Within PBEsol, the (001) surface plane of YSeO3F [P2_1/c] (thickness t = 10.6 Å) is found to have a calculated bandgap of 3.93 eV. The (010) surface of In6Ga2Bi [C2/m] (4.7 Å film) was studied in PBEsol, where its calculated bandgap equals 0.00 eV. Ba2Bi2O2Te3 [C2/m] was studied in TPSS, where its calculated bandgap equals 1.30 eV. In experiments on bulk Ni3In (P63/mmc), the band gap is 0 eV (a metal, no gap). The (311) surface plane of Ni3In [Pm-3m] (thickness t = 5.6 Å) was studied in HSE06, where its calculated bandgap equals 0.00 eV. The (010) surface plane of Cs2PbBrI3 [Immm] (thickness t = 9.3 Å) was studied in HSE06, where its calculated bandgap equals 2.90 eV. Within PBEsol, Co4PdPt3 [Cm] is found to have a calculated bandgap of 0.00 eV. Within HISS, the (001) surface plane of La2YNi [Pnma] (thickness t = 9.4 Å) is found to have a calculated bandgap of 0.00 eV. Within HSE06, the (11-20) surface plane of ordered Mg0.4Zn0.6S0.8Te0.2 [R3m] (thickness t = 3.9 Å) is found to have a calculated bandgap of 3.44 eV. A (10-10) film of CoNiGe (about 11 Å thick (on the ordered crystal's own axes), with Pt for the outermost Co) was studied in BEEF-vdW, where its calculated bandgap equals 0.00 eV. Within BEEF-vdW, LaY2Li2Ag [I4mm] is found to have a calculated bandgap of 0.00 eV. The (11-20) surface plane of TaVN [P3m1] (thickness t = 7.5 Å) was studied in HSE06, where its calculated bandgap equals 0.00 eV. Within r2SCAN, the (11-20) surface of Al4N3P [P3m1] (6.5 Å film) is found to have a calculated bandgap of 1.90 eV. Within HSE12, the (10-10) surface of MgAu4CuAl2 [R-3m] (6.4 Å film) is found to have a calculated bandgap of 0.00 eV. Within PBEsol, the (110) surface of TiNbCN [I41md] (4.6 Å film) is found to have a calculated bandgap of 0.00 eV. The (010) surface plane of ordered Cd0.25Hg0.25Zn0.5Te [Cm] (thickness t = 11.1 Å) was studied in HSE12, where its calculated bandgap equals 2.29 eV. In the lab, bulk AsSBr (phase not stated) shows an optical gap of 2.67 eV (absorption edge). A nanosheet of AsSBr [P2_1/m] (number of layers: 1) was studied in HISS, where its calculated bandgap equals 2.49 eV.